Computed values

When BiSbSeTe2 (R3m) (+2.4% biaxial strain in the (0001) plane) is calculated with PET-OMat-S+D3(BJ) (machine-learned potential) (remark: without LO-TO splitting), the highest-frequency Γ mode without LO–TO splitting is 164 1/cm.
When double perovskite ReNaBa2O6 is calculated with DFT (PBE), the ΔEf is -2.31 eV atom⁻¹.
When SnSi2Ge3 (P3m1) is calculated with DFT (PBE), the lattice parameter a is 4.087 Å, the lattice parameter c is 20.32 Å, the density is 4.437 g/cm³, the average nearest-neighbor distance ⟨dNN⟩ is 2.472 Å, the minimum first-shell coordination distance d_min of Sn is 2.584 Å and the d_max from Sn to its first coordination shell is 2.682 Å.
When vacancy-ordered double perovskite MoRb2Cl6 is calculated with DFT (PBE) (remark: doubtful), the largest on-site spin moment is 1.337 Bohr magnetons.
We ran DFT (PBE) on Mn2ZnSe4 (Fd-3m) (-1.5% biaxial strain in the (001) plane) and found that its density of states N(E) averaged over approximately EF ± 0.4 eV is 0.442 states/eV per atom, its spin polarization ratio near the Fermi energy is 47.34 % and its largest on-site spin moment is 3.968 Bohr magnetons.
When AlSb (P6_3/mmc) is calculated with DFT (PBE), the average volume per atom is 28.9 Å³/atom. In experiments on AlSb (F-43m), the volume is 28.86 Å³/atom (diffraction).
When Pm (Fm-3m) is calculated with DFT (LDA), the elastic modulus C44 is 27.18 GPa, the Poisson's ratio (Voigt–Reuss–Hill average) is 0.291, the aggregate compressional wave velocity VP is 2.914 km s⁻¹, the polycrystalline shear wave velocity is 1.583 km s⁻¹ and the ΘD (elastic) is 167.9 K.
When an ultrathin sheet of ZrSSe is calculated with optB88-vdW, the hole effective mass mh* harmonically averaged over directions is 0.209 m0.
When an ultrathin sheet of Bi2STe2 is calculated with HSE03, the theoretical VBM–CBM gap is 1.46 eV.
We ran DFT (LDA) on rhombohedral TaBiBa2O6 (remark: doubtful: it includes the strain energy of another functional's geometry) and found that its ΔEf is -2.93 eV atom⁻¹.
When W3Nb3C2N4 (Cm) (+1.5% biaxial strain in the (001) plane) is calculated with r2SCAN+rVV10, the density of states N(E) averaged over approximately EF ± 0.4 eV is 0.155 states/eV per atom.
We ran DFT (PBEsol) on ordered MgS0.5Se0.5 (P3m1) (+1% uniaxial strain along [0001]) (remark: without LO-TO splitting) and found that its highest-frequency Γ mode without LO–TO splitting is 330 1/cm.
When SiGe (P-3m1) (+4.5% biaxial strain in the (0001) plane, other dimensions held) is calculated with DFT (PBE), the average nearest-neighbor distance ⟨dNN⟩ is 2.474 Å, the minimum first-shell coordination distance d_min of Si is 2.467 Å and the d_max from Si to its first coordination shell is 2.512 Å.
When GaAlYN3 (P3m1) is calculated with PET-OMAD-S (machine-learned potential), the min. optical phonon freq. at Γ (imag. as negative) is 100.6 1/cm.
When Al5In2 (C2/m) is calculated with DFT (PBEsol), the density of states N(E) averaged over approximately EF ± 0.2 eV is 0.393 states/eV per atom.
When Hf4N3 (I4/mmm) (-0.5% biaxial strain in the (001) plane) is calculated with DFT (r2SCAN), the average volume per atom is 13.1 Å³/atom.
When Ni9FeMn2 (P4/mmm) is calculated with r2SCAN+rVV10 (remark: doubtful: it includes the strain energy of another functional's geometry), the ΔEf is -0.19 eV atom⁻¹.
We ran DFT (PBE) on SnFe3Si (R3m) (+2% biaxial strain in the (0001) plane) and found that its lattice parameter a is 5.228 Å, its lattice parameter c is 18.77 Å, its density is 7.047 g/cm³, its average nearest-neighbor distance ⟨dNN⟩ is 2.489 Å, its minimum first-shell coordination distance d_min of Si is 2.458 Å and its d_max from Si to its first coordination shell is 2.620 Å.
When an ultrathin sheet of GeSb2Se2Te2 (+1.5% uniaxial strain along a shortest lattice vector, other dimensions held) is calculated with DFT (LDA) (remark: doubtful), the IP is 6.12 eV.
We ran MACE-MPA-0 (machine-learned potential) on GaInTe3 (R3c) and found that its average volume per atom is 30.5 Å³/atom.
We ran GLLB-SC on an ultrathin sheet of GaTe and found that its hole effective mass mh* harmonically averaged over directions is 0.368 m0.
We ran DFT (PBEsol) on SnLiKN2 (P-4m2) (-0.5% biaxial strain in the (100) plane) and found that its min. optical phonon freq. at Γ (imag. as negative) is 91.65 1/cm.
When CaF2 (Fm-3m) (-0.75% uniaxial strain along [110]) is calculated with DFT (r2SCAN) (remark: without LO-TO splitting), the highest-frequency Γ mode without LO–TO splitting is 331 1/cm. In experiments on unstrained CaF2 (fluorite, Fm-3m), the highest zone-centre phonon is 323 cm⁻¹ (single crystal, 300 K, Raman spectroscopy).
We ran DFT (PBE) on Al2PBi (R3m) (+1.5% biaxial strain in the (11-20) plane, other dimensions held) and found that its average nearest-neighbor distance ⟨dNN⟩ is 2.511 Å, its minimum first-shell coordination distance d_min of P is 2.411 Å and its d_max from P to its first coordination shell is 2.551 Å.